Computed values

We ran PBEsol on a (110) film of Zr2Al3 (about 9 Å thick ({210} on the underlying cubic axes)) and found that its density of states N(E) averaged over approximately E<sub>F</sub> ± 0.2 eV is 0.792 states/eV per atom.
Measurements on Tl3AgTe2 (P21/c) find a formation enthalpy of -149.1 kJ/mol (298 K, EMF). When monoclinic Tl<sub>3</sub>AgTe<sub>2</sub> (P2<sub>1</sub>/c, No. 14) is calculated with HSE06, the E<sub>f</sub> is -0.32 eV/atom.
When the (110) surface of CaLa4Ag5 (P4/mmm) (7.8 Å film) is calculated with r²SCAN, the surface formation energy is 0.80 J m-2.
We ran HSE06 on La<sub>i</sub><sup>0</sup> in tetragonal Rh<sub>4</sub>ScLa<sub>2</sub>P<sub>3</sub> (P-4m2, No. 115) (periodic cell with 30 atoms) and found that its density of states N(E) averaged over approximately E<sub>F</sub> ± 0.4 eV is 0.428 states/eV per atom.
When V<sub>Ti</sub><sup>0</sup> in cubic Ti<sub>4</sub>As<sub>3</sub> (I-43d, No. 220) (periodic cell with 28 atoms) is calculated with r²SCAN, the mean radial displacement of the defect's first coordination shell (positive outward) is -0.020 Å and the maximum change in position of a host atom is 0.082 Å.
We ran PBEsol on MgCuP (F-43m) (remark: doubtful) and found that its average ε<sub>∞</sub> is 12.68 and its directionally averaged long-wavelength refractive index is 3.561.
We ran LDA on tetragonal InPt<sub>2</sub>Sc<sub>2</sub>(101) (P4/mbm, No. 127) (12.1 Å thick film) and found that its work function is 3.44 eV.
In experiments on undoped Cu2ZnSiS4 (orthorhombic, wurtzite-derived, Pmn21), the band gap is 3.04 eV. We ran vdW-DF-cx on Se<sub>S</sub> (site 1 of 3) in orthorhombic copper zinc silicon sulfide (Cu<sub>2</sub>ZnSiS<sub>4</sub>) (Pmn2<sub>1</sub>, No. 31) (1/16 substitution) and found that its calculated largest spacing between adjacent energy levels near the Fermi level is 1.313 eV and its calculated E<sub>gap</sub> (HOMO-LUMO) is 1.313 eV.
When monoclinic Tl<sub>3</sub>Rb<sub>6</sub>As<sub>2</sub>P (C2, No. 5) is calculated with vdW-DF3-opt1, the atomic volume is 37.6 Å3/atom.
We ran BEEF-vdW on a (001) slab of NaScGe2O6 (C2/c, monoclinic) (8.0 Å thick film) and found that its electron affinity (EA) is 4.16 eV.
We ran r²SCAN on cubic Ni<sub>2</sub>ZrMg(110) (Fm-3m, No. 225) (8.7 Å thick film) and found that its mean nearest-neighbour (NN) spacing is 2.574 Å, its film thickness (nucleus to nucleus) is 6.844 Å and its minimum distance between any two atoms is 2.528 Å.
We ran r²SCAN on Ru<sub>Ir</sub> in cubic ZnIr<sub>2</sub>Zr (Fm-3m, No. 225) (1/16 substitution) and found that its density of states N(E) averaged over approximately E<sub>F</sub> ± 0.4 eV is 0.171 states/eV per atom.
We ran rMS-RPBEl on an ultrathin sheet of triclinic CoAuF<sub>6</sub> (P-1, No. 2) (1-layer) and found that its maximum atom-resolved spin moment is 3.078 Bohr magnetons.
When hexagonal Hf<sub>2</sub>CSi (P6<sub>3</sub>/mmc, No. 194) is calculated with HSE06, the density of states N(E) averaged over approximately E<sub>F</sub> ± 0.2 eV is 0.268 states/eV per atom.
We ran TM on trigonal Zr<sub>2</sub>ScN<sub>3</sub>(10-10) (P-3m1, No. 164) (11.1 Å thick film) (remark: doubtful: it includes the strain energy of another functional's geometry) and found that its surface formation energy is 3.36 J m-2.
When Cd<sub>Zn</sub> (site 2 of 3) in monoclinic GaZn<sub>5</sub>Ca<sub>6</sub> (C2/m, No. 12) (1/15 substitution) is calculated with PBEsol, the density of states N(E) averaged over approximately E<sub>F</sub> ± 0.4 eV is 0.605 states/eV per atom.